{"formula": "cubic IrRu7", "sg": "Fm-3m", "xc": "DFT-r2SCAN", "volume [A^3/atom]": 13.7}
{"formula": "tetragonal Ti2Ir2Co2ZnGa", "sg": "P-4m2", "xc": "PET-OMat-S (machine-learned potential)", "remark": "without LO-TO splitting", "maximum zone-center phonon frequency (no LO-TO splitting) [1/cm]": 299}
{"formula": "monoclinic Pu", "sg": "P21/m", "experiment": "Pu (Fm-3m): volume = 24.89 Å³/atom (diffraction)", "xc": "MACE-MPA-0 (machine-learned potential)", "remark": "doubtful: it relaxed to a cell whose proportions differ from the given one's by over 8%", "volume [A^3/atom]": 17.9}
{"formula": "orthorhombic BaAlCuTe2Se", "sg": "Cmc21", "case": "lattice fixed to that of BaScCuTe2Se", "xc": "DFT-HSE06", "computed lowest direct band-gap energy E_dir [eV]": 0.382}
{"formula": "C14H4S12", "sg": "P-1", "case": "+2% uniaxial strain along [010]", "xc": "rVV10", "strain energy [meV atom⁻¹]": 0.456, "uniaxial stress (tension positive) [GPa]": 0.421}
{"formula": "trigonal Ba2IrPtO6", "sg": "P-3m1", "xc": "DFT-PBEsol", "ΔEf [eV/atom]": -1.62}
{"formula": "tetragonal ZnY2GeN4", "sg": "I-42m", "xc": "vdW-DF2", "me* [m_e]": 0.21}
{"formula": "trigonal Ta3WTi2C6", "sg": "P-3m1", "xc": "DFT-PBEsol", "lowest optical-branch frequency at the BZ center (negative for an imaginary mode) [1/cm]": 80.21}
{"formula": "rhombohedral YRu2NiGa4", "sg": "R-3m", "xc": "DFT-PBEsol", "average DOS within approximately ±0.2 eV of the Fermi level [states/eV per atom]": 0.510, "Voigt–Reuss–Hill shear modulus [GPa]": 55.79, "VRH Young's modulus [GPa]": 146.6, "elastic tensor component C11 [GPa]": 254.2, "elastic tensor component C12 [GPa]": 117.1, "elastic tensor component C13 [GPa]": 83.70}
{"formula": "orthorhombic ordered K0.5Na0.5NbO3", "sg": "Pmm2", "xc": "DFT-PBEsol", "volume [A^3/atom]": 12.6}
{"formula": "monoclinic C7F5N", "sg": "Pc", "xc": "DFT (LDA)", "remark": "doubtful", "me* [m_e]": 9.24}
{"formula": "rhombohedral Al5N3PAs", "sg": "R3m", "case": "pressure: 10 GPa", "xc": "DFT-HSE06", "computed VBM–CBM gap [eV]": 0.00}
{"formula": "trigonal Hf3CoNi2Si3", "sg": "P3m1", "xc": "LAK", "remark": "doubtful: the average over energy may be far from the value at the Fermi level itself, and can even change the other way", "average DOS within approximately ±0.2 eV of the Fermi level [states/eV per atom]": 0.469}
{"formula": "monoclinic Al2SeSCl2", "sg": "Pm", "case": "+1.2% uniaxial strain parallel to [010]", "xc": "TASK", "computed VBM–CBM gap [eV]": 5.15}
{"formula": "Sc3InN4", "sg": "C2/c", "case": "+3% biaxial strain in the (001) plane", "xc": "DFT-PBEsol", "mh* (harmonic average over directions) [m_e]": 0.489, "strain energy [meV atom⁻¹]": 27.37, "half-trace of the in-plane stress tensor (compression negative) [GPa]": 12.29}
{"formula": "monoclinic ordered Sn0.5Ge0.5Se0.25Te0.75", "sg": "Cm", "case": "under +3% shear between [010] and [001]", "xc": "DFT-PBEsol", "remark": "doubtful: the gap is so narrow that the bands may be crossed or inverted", "computed VBM–CBM gap [eV]": 0.12}
{"formula": "hexagonal Mn2C", "sg": "P63/mmc", "xc": "DFT-HSE06", "volume [A^3/atom]": 8.4}
{"formula": "triclinic SrCu2SbF8", "sg": "P-1", "xc": "DFT-PBEsol", "highest spin magnetic moment among all atomic sites [Bohr magnetons]": 0.410}
{"formula": "trigonal Fe2Sn", "sg": "P-3m1", "xc": "revTPSS", "total magnetic moment per atom [μ_B/atom]": 1.65}
{"formula": "pyrite-type RuS2", "experiment": "a = 5.6 Å (pyrite, 298 K, X-ray diffraction), density = 6 g/cm³ (laurite, pyrite type)", "xc": "r2SCAN+D3(BJ)", "cell length a [Å]": 5.606, "ρ [g/cm^3]": 6.229, "avg. NN distance rNN [Å]": 2.231, "min. NN distance for Ru [Å]": 2.350}
{"formula": "orthorhombic AgCu2O4", "sg": "Imma", "case": "(010)-plane biaxial strain: -1.5%", "xc": "MS0", "average DOS within approximately ±0.4 eV of the Fermi level [states/eV per atom]": 0.413}
{"formula": "monoclinic ordered Co3Al2.5Ga1.5", "sg": "Pm", "case": "Pm configuration, 42% heteroatomic pairs", "xc": "DFT (LDA)", "average DOS within approximately ±0.4 eV of the Fermi level [states/eV per atom]": 0.702}
{"formula": "trigonal ordered V3Te0.5Se0.5", "sg": "P3", "case": "pressure: 3 GPa", "xc": "DFT-r2SCAN", "volume change [%]": -1.499}
{"formula": "ZrMo2O8", "sg": "P-3m1", "xc": "rev-vdW-DF2", "remark": "doubtful: the cell is unstable against strain in DFT", "elastic tensor component C44 [GPa]": 7.39, "isotropic Poisson ratio (VRH)": 0.377}